{"formula": "hcp Fe", "sg": "P63/mmc", "case": "+3% uniaxial strain along [11-20], other dimensions held", "xc": "EAM (force field)", "wavenumber of the lowest-lying optical phonon at the Brillouin zone centre (negative if imaginary) [cm^-1]": 76.32}
{"formula": "NaCl-type scandium monosulphide", "xc": "PET-OMat-S (machine-learned potential)", "B_0 [GPa]": 97}
{"formula": "CoPbBO4", "sg": "Pnma, No. 62", "xc": "PBE+U", "net spin moment [μB/atom]": 0.0}
{"formula": "ordered Zr0.25Ti0.75Si", "sg": "Pm, No. 6", "case": "-2% equibiaxial strain in (001)", "xc": "PBE", "cell length a [angstrom]": 4.997, "cell parameter along the b axis [angstrom]": 3.613, "unit-cell parameter c [angstrom]": 6.795, "density [g/cm³]": 4.699, "average nearest-neighbor distance ⟨d_NN⟩ [angstrom]": 2.488, "min. Si–1NN distance [angstrom]": 2.383}
{"formula": "Ba2SrTi3O9", "sg": "P-3m1", "case": "-2% uniaxial strain along [11-20]", "xc": "vdW-DF2", "electron band mass [mₑ]": 0.61}
{"formula": "Al3Ru2Ti3", "sg": "Pmm2, No. 25", "xc": "r²SCAN", "net spin moment [μB/atom]": 0.2}
{"formula": "VZnSrO4", "sg": "I4mm, No. 107", "xc": "HSE06", "largest local spin magnetic moment μ_spin [μ_B]": 0.748}
{"formula": "cadmium monoxide (CdO)", "sg": "Fm-3m, No. 225", "case": "uniaxial strain ∥ [110]: +1.6%", "xc": "PBEsol", "wavenumber of the lowest-lying optical phonon at the Brillouin zone centre (negative if imaginary) [cm^-1]": 232.8}
{"formula": "In2CdGeO6", "sg": "P-6m2, No. 187", "xc": "PET-OMat-S (machine-learned potential)", "volume [A^3/atom]": 14}
{"formula": "Mg2AsBr", "sg": "R3m, No. 160", "case": "8 GPa", "xc": "r²SCAN", "remark": "without LO-TO splitting", "highest phonon wavenumber at q = 0 (without LO–TO splitting) [cm^-1]": 387}
{"formula": "ordered GaSe0.5S0.5", "sg": "P3m1, No. 156", "case": "P3m1 ordered phase, 33% dissimilar pairs", "xc": "r²SCAN", "remark": "doubtful: it includes the strain energy of another functional's geometry", "E − E(P-6m2 order, 33% unlike pairs) [meV atom⁻¹]": -0.054}
{"formula": "bcc indium metal", "xc": "PBE", "volume [A^3/atom]": 28, "experiment": "In (I4/mmm): volume 26.14 Å³/atom (diffraction)"}
{"formula": "Ta2LuYO8", "sg": "P2, No. 3", "case": "-2.4% equibiaxial strain in (010)", "xc": "MACE-MPA-0+D3(BJ) (machine-learned potential)", "strain energy [meV atom⁻¹]": 14.74, "mean biaxial stress (tension positive) [GPa]": -8.195}
{"formula": "PdNi", "sg": "P4/mmm, No. 123", "case": "P4/mmm ordered phase, 22% dissimilar pairs", "xc": "LDA", "DOS within ~0.4 eV of E_F [states/eV per atom]": 1.561, "spin polarization P close to the Fermi level [%]": -41.20, "largest local spin magnetic moment μ_spin [μ_B]": 0.684}
{"formula": "ordered MgSe0.25Te0.75", "sg": "P3m1, No. 156", "xc": "GW (G0W0@PBE)", "theoretical energy gap [eV]": 3.3}
{"formula": "boron monophosphide (BP)", "sg": "P-6m2, No. 187", "case": "+2% equibiaxial strain in (0001)", "xc": "LDA", "theoretical energy gap [eV]": 0.5, "experiment": "unstrained BP (adamantine, F-43m): band gap 2.0 eV (300 K)"}